| crystal | space group | case | functional | remark | result | experiment |
|---|---|---|---|---|---|---|
| Al1 C2 Ti3 | P6₃/mmc, No. 194 | (0001) plane strained biaxially by +1.5% | PET-OMat-S (machine-learned potential) | - | mean atomic volume 13.1 A^3/atom | - |
| Cl5 K4 Na1 | C2/m, No. 12 | biaxially strained by +2% in the (001) plane, cell otherwise fixed | SevenNet-l3i5+D3(BJ) (machine-learned potential) | - | strain energy 3.255 meV per atom; mean in-plane stress σ∥ (positive = tensile) 0.853 GPa | - |
| N5 Sc4 Y1 | I4/mmm, No. 139 | under uniaxial strain of +1% in the [001] direction | DFT-PBEsol | - | length of lattice vector a 3.226 Å; c lattice constant 22.96 Å; crystallographic density Dx 4.709 g cm⁻³; ⟨dNN⟩ 2.227 Å; shortest N–X distance (X in the first shell) 2.213 Å; largest N–ligand distance in the first coordination shell 2.411 Å | - |
| Al2 Cu1 Ni1 | P4/mmm, No. 123 | (001) plane strained biaxially by +1.5% | PET-OMAD-S (machine-learned potential) | - | lowest zone-center optical phonon frequency (negative if imaginary) 150.0 cm⁻¹ | - |
| Al4 As2 P1 Sb1 | Pm, No. 6 | under uniaxial strain of +2.4% in the [001] direction | DFT-PBEsol | - | theoretical direct gap Eg,dir 0.589 eV | - |
| B19 TiPd | - | - | DFT-PBE | - | length of lattice vector a 4.587 Å; b 2.799 Å; c lattice constant 4.896 Å; crystallographic density Dx 8.151 g cm⁻³; ⟨dNN⟩ 2.740 Å; shortest Pd–X distance (X in the first shell) 2.740 Å | a = 4.56 Å (powder, X-ray diffraction, on the paper's own axes) |
| orthorhombic CrVO₄ | Cmcm, No. 63 | under uniaxial strain of -0.5% in the [001] direction | DFT-PBE | - | largest single-site spin moment (m_max) 2.300 μ_B; strain energy 0.161 meV per atom; stress along the uniaxial loading direction (positive for tension) -0.709 GPa | unstrained CrVO4 (CrVO4 type, Cmcm): ordered moment 2.1 μB (for Cr, neutron diffraction) |
| B1 N2 Sc1 | R3, No. 146 | - | PBE+D3(BJ) | - | crystallographic density Dx 2.984 g cm⁻³; ⟨dNN⟩ 1.612 Å; length of lattice vector a 4.963 Å; c lattice constant 19.67 Å; ⟨d⟩ from the Sc site to its 3 NNs 2.044 Å | - |
| Mo1 Nb1 S8 W2 | Pmm2, No. 25 | (010) plane strained biaxially by +2% | r2SCAN+rVV10 | - | DOS near EF (about ±0.4 eV) 0.209 states/eV per atom | - |
| C1 Hf1 | P3m1, No. 156 | - | rev-vdW-DF2 | - | DOS near EF (about ±0.2 eV) 0.337 states/eV per atom | - |
| Co1 Ge4 Ni1 | P4/nmm, No. 129 | - | MACE-MPA-0 (machine-learned potential) | - | lowest zone-center optical phonon frequency (negative if imaginary) 60.00 cm⁻¹ | - |
| Cd5HgSe5Te | P3m1 | - | PET-OMat-S (machine-learned potential) | without LO-TO splitting | top zone-centre optical mode 180 cm⁻¹ | - |
| C1 Si9 | R3m, No. 160 | - | MACE-MPA-0 (machine-learned potential) | - | compression modulus 88 GPa | - |
| Si4CSn3 | Pm | +3% uniaxial strain along [010] | DFT-r2SCAN | - | largest Sn–ligand distance in the first coordination shell 2.759 Å; average lateral strain -0.874 % | - |
| Pt2 S6 Sn1 | P-3m1, No. 164 | - | DFT (LDA) | doubtful: the gap is so narrow that the bands may be crossed or inverted | theoretical direct gap Eg,dir 1.015 eV | - |
| As1 Au1 Li2 S4 | P-42m, No. 111 | - | WC | - | lowest zone-center optical phonon frequency (negative if imaginary) 12.38 cm⁻¹ | - |
| Mo1 Si6 W2 | C222, No. 21 | (001) plane strained biaxially by -2% | DFT-PBEsol | - | theoretical bandgap 0.00 eV | - |
| Ag1 I1 O4 | I-42m, No. 121 | (001) plane strained biaxially by +1% | vdW-DF | - | lowest zone-center optical phonon frequency (negative if imaginary) 71.15 cm⁻¹ | - |
| HfZrTiN3 | P3m1 | +1% biaxial strain in the (0001) plane, other dimensions held | SCAN | - | DOS near EF (about ±0.2 eV) 0.340 states/eV per atom | - |
| Ge1 Hf1 O4 | Cmmm, No. 65 | [001], [100] shear strain component = +1.8% | BLYP | without LO-TO splitting | top zone-centre optical mode 757 cm⁻¹ | - |
| LiF | Fm-3m | - | PBEsol+D3(BJ) | - | mean atomic volume 8.0 A^3/atom | volume 8.17 Å³/atom (diffraction) |
| 3C-SiC | - | - | DFT (LDA) | doubtful: it includes the strain energy of another functional's geometry | formation energy from the elements -0.29 eV/atom | formation enthalpy -65.3 kJ/mol (cubic, beta, 298.15 K) |
| Ba3 Hf1 O9 Ti2 | P4mm, No. 99 | under uniaxial strain of -1% in the [001] direction | DFT-PBE | - | average electron effective mass 0.69 m_e | - |
| B1 Mo1 | I4₁/amd, No. 141 | - | WC | - | DOS near EF (about ±0.2 eV) 0.337 states/eV per atom | - |
| O8 Sn1 Ti1 Zr2 | I-42m, No. 121 | - | DFT-r2SCAN | - | theoretical direct gap Eg,dir 2.708 eV | - |
| Cd2Zn3Te5 | R3m | - | SevenNet-l3i5+D3(BJ) (machine-learned potential) | - | elastic stiffness c44 12.52 GPa; Poisson's ratio (Hill) 0.352; polycrystalline longitudinal elastic wave velocity vl 3.339 km/s; isotropic aggregate VS 1.594 km/s; θD^el 170.2 K | - |
| Cl1 F1 Pb1 | P6₃/mmc, No. 194 | under uniaxial strain of -0.5% in the [0001] direction | DFT-PBEsol | - | mean atomic volume 20.3 A^3/atom | unstrained Cl1 F1 Pb1 (P4/nmm): volume 20.31 Å³/atom (diffraction) |
| O1 Zn1 | P6₃/mmc, No. 194 | - | PBE+D3(BJ) | - | formation energy from the elements -1.18 eV/atom | O1 Zn1 (wurtzite, P63mc): formation enthalpy -83.17 kcal/mol |
| Fe1 Nb2 Pt3 | R-3m, No. 166 | - | MACE-MPA-0 (machine-learned potential) | not the ground state; without LO-TO splitting | top zone-centre optical mode 300 cm⁻¹ | - |
| C1 Sc2 | P-3m1, No. 164 | - | DFT-PBEsol | - | elastic stiffness c44 -4.01 GPa; direction-averaged Drude plasma frequency 2.756 eV; intraband plasma frequency ωp (E ∥ ab) 3.131 eV; c-axis unscreened plasma energy 1.781 eV; (ρλ)_avg over directions 15.08 10⁻¹⁶ Ω m²; bulk resistivity × MFP, basal plane 11.68 10⁻¹⁶ Ω m² | - |
| C1 Ge3 Nb2 Si2 | Fmm2, No. 42 | - | DFT-PBE | - | mean atomic volume 17.8 A^3/atom | - |
| B4 Fe3 Os1 | Pm, No. 6 | (001) plane strained biaxially by -1% | DFT-PBE | - | largest Os–ligand distance in the first coordination shell 2.302 Å; relative change in the (001) interplanar spacing 1.178 % | - |